DFT results

| formula | space group | system | measured | functional | remark | result |
|---|---|---|---|---|---|---|
| Cr3PtAu4 | P2/m | +2.4% uniaxial strain along [100], other dimensions held | - | HSE06 | - | calculated band gap 0.0 eV |
| SnZrSe2Te2 | Cm | under biaxial strain of -1.2% in the (100) plane | - | MS1 | - | DOS within ~0.2 eV of EF 0.244 states/eV per atom |
| W3Sn | Pm-3n | - | - | mTASK | - | DOS within ~0.2 eV of EF 0.477 states/eV per atom |
| ThSF2 | Pmmn | - | - | r²SCAN | - | polycrystalline shear wave velocity 2.571 km/s; elastic-constant Debye temperature TD 338.6 K |
| HfZrTi2S4Se4 | C2/m | at 1 GPa | - | PET-MAD-S 1.6+D3(BJ) (machine-learned potential) | - | cell volume per atom 21 Å^3/atom |
| rock-salt RbF | Fm-3m | +2% uniaxial strain along [110], other dimensions held | unstrained RbF (Fm-3m): band gap 10.4 eV | HSEsol | - | calculated band gap 7.5 eV |
| Mg2ZrCu | I4/mmm | - | - | r2SCAN+rVV10 | - | calculated band gap 0.0 eV |
| CClN | Pmmn | at 1.5 GPa | CClN (Pmmn) at ambient pressure: highest zone-centre phonon 2210 cm⁻¹ (polycrystal, 78 K, Raman) | r2SCAN+D3(BJ) | without LO-TO splitting | highest optical phonon frequency at Γ 2272 cm-1 |
| MnCo5Ga4 | P4/mmm | - | - | r²SCAN | doubtful: the cell isn't fully relaxed | ΔHf -0.2 eV atom⁻¹ |
| Cd2Pb2Se3Te | P3m1 | constrained to the Cd2Hg2Se3Te lattice | - | PBEsol | - | median energy of optical excitations 3.865 eV |
| K2NiF4-type Ca2SiO4 | - | at 4 GPa | - | HSE06 | - | relative volume change -2.200 % |
| La6GeTe3S2 | C2/m | +1.2% [010] uniaxial strain | - | PBEsol | - | DOS within ~0.4 eV of EF 0.482 states/eV per atom; strain energy 0.889 meV atom⁻¹; uniaxial stress (+ tensile, − compressive) 0.774 GPa |
| Hf4TiAl3 | Fmmm | +1.5% biaxial strain in the (001) plane | - | r²SCAN | - | DOS within ~0.2 eV of EF 0.962 states/eV per atom; strain energy 4.281 meV atom⁻¹; ⟨σ∥⟩ (tension positive) 2.326 GPa |
| Zr3NbMg2C2 | P-6m2 | - | - | HSE06 | - | calculated band gap 0.0 eV |
| CoAu2CuSn2 | C2/m | - | - | PBEsol+DMFT | - | max. long-lived d moment (PM state) 0.607 Bohr magnetons; largest instantaneous d-shell magnetic moment 1.490 Bohr magnetons; effective mass enhancement 1.685 |
| CoNi2Al | P4/mmm | constrained to the CoNi2Ga lattice | - | AM05 | - | DOS within ~0.2 eV of EF 1.131 states/eV per atom; average Fermi velocity 2.067 10⁵ m/s; DOS spin polarization near EF -57.34 %; largest single-site spin moment (m_max) 1.027 Bohr magnetons |
| RbZn2I5 | C2 | - | - | HSE06 | - | mean bond length between the Rb site and its 14 nearest neighbours 4.472 Å |
| C18H16O2 | P2_1/c | - | - | r2SCAN+D3(BJ) | - | cell volume per atom 9 Å^3/atom |
| HfPtTe4 | P2/m | constrained to the TiPtTe4 lattice | - | LDA | - | DOS within ~0.2 eV of EF 0.452 states/eV per atom |
| NbW2Mo8 | C2/m | -2.4% biaxial strain in the (010) plane | - | r²SCAN | - | maximum distance from Nb to its first-shell neighbors 2.738 Å; strain perpendicular to the (010) plane 1.680 % |
| CoLa2C2 | I4/mmm | - | - | PBEsol | - | DOS within ~0.2 eV of EF 0.790 states/eV per atom; DOS spin polarization near EF 11.38 %; largest single-site spin moment (m_max) 0.310 Bohr magnetons |
| chalcostibite CuSbS2 | Pnma | -3.6% uniaxial strain along [010], other dimensions held | - | CHGNet 0.3.0+D3(BJ) (machine-learned potential) | doubtful: it relaxed to a cell whose proportions differ from the given one's by over 8% | strain energy 6.779 meV atom⁻¹; uniaxial stress (+ tensile, − compressive) -3.014 GPa |
| Mn3Al | P4/mmm | - | - | PET-OMat-S (machine-learned potential) | - | ΔHf -0.1 eV atom⁻¹ |
| PtPdSi2 | P2_1/m | - | - | optB88-vdW | - | min. optical phonon freq. at Γ (imag. as negative) 51.46 cm-1 |
| Ga2Al4Sb5P | P3m1 | - | - | PET-OMat-S (machine-learned potential) | - | cell volume per atom 28 Å^3/atom |
| Pt4NiCu3 | P4/mmm | - | - | PET-OMat-S (machine-learned potential) | - | cell volume per atom 14 Å^3/atom |
| In2F3 | C2/m | under biaxial strain of -0.75% in the (001) plane | - | HSE06 | - | cell volume per atom 19 Å^3/atom |
| SrY2S4 | P2/m | - | - | HSE06 | - | elastic-constant Debye temperature TD 336.9 K |
| ZnHgSb | P63mc | - | - | r²SCAN | doubtful | DOS within ~0.2 eV of EF 0.434 states/eV per atom |
| CoAu2CuGe2 | C2/m | constrained to the CoAu2CuSn2 lattice | - | PBEsol | - | net magnetic moment μ 0.0 μB per atom |
| BaZrPbO5 | C2/c | - | - | r²SCAN | - | cell volume per atom 17 Å^3/atom |
| C8H6BrN3O2 | P-1 | at 4 GPa | - | HSE06+D3(BJ) | - | calculated band gap 3.4 eV |